DFT results

According to r²SCAN, Hf2Ni21B6 (space group Fm-3m) has a formation energy per atom of -0.4 eV/atom.

According to r²SCAN, Mn2FeAl (space group Pmm2, No. 25) has a formation energy per atom of -0.1 eV/atom.

At the r²SCAN level, Sr2Pd5Zn4 (space group Fmmm, No. 69) shows a formation energy per atom of -0.6 eV/atom.

At the r²SCAN+rVV10 level, BaTiS4 (space group C2/c, No. 15) shows a formation energy per atom of -1.5 eV/atom.

At the r²SCAN level, K2Cu2OsO6 (space group R-3m, No. 166) shows a formation energy per atom of -1.2 eV/atom.

At the r²SCAN level, HfTiO4 (space group P1, No. 1) shows a formation energy per atom of -3.5 eV/atom. Measurements on HfTiO4 (orthorhombic alpha-PbO2 type, disordered, Pbcn) find a formation enthalpy of -2034 kJ/mol (powder, 298 K, oxide-melt solution calorimetry with tabulated oxide enthalpies).

At the r²SCAN level, TiNb6Mo (space group Cmmm) shows a formation energy per atom of 0.0 eV/atom.

According to r²SCAN, Ni2Cu (space group I4/mmm, No. 139) has a formation energy per atom of 0.0 eV/atom.